AM05 run on CdS (P3121) finished: volume = 22 Å³/atom; vs measured: CdS (F-43m): volume = 24.81 Å³/atom (diffraction)
DFT-HSE06 run on TiSiSb (P4/nmm) finished: DOS near EF (about ±0.2 eV) = 0.367 states/eV per atom
PBEsol+DMFT run on Mn2Rh2BiSb (P-4m2) finished: largest screened d-shell local moment in the paramagnetic phase = 3.862 Bohr magnetons, largest unscreened (instantaneous) d-shell local moment = 3.968 Bohr magnetons
BLYP run on Ti3MoIr2 (Cmmm, No. 65), +1% biaxial strain in the (001) plane finished: DOS near EF (about ±0.2 eV) = 0.481 states/eV per atom, energy relative to the unstrained structure = 2.779 meV/atom, avg. in-plane stress (+ = tension) = 2.802 GPa